Formula & Space group & Case & Functional & Atomic volume [Å^3/atom] & measured \\
\hline
Tm3Cu4Ge4 & Immm & - & r²SCAN & 16.9 & volume = 17.05 Å³/atom (diffraction) \\
Ta3Ba2Li2O10 & #139 & nonmagnetic calculation & r²SCAN & 12.5 & - \\
IrOsSmP2 & #129 & - & r²SCAN & 16.4 & - \\
Ag3SBr & R3 & - & r²SCAN & 22.4 & - \\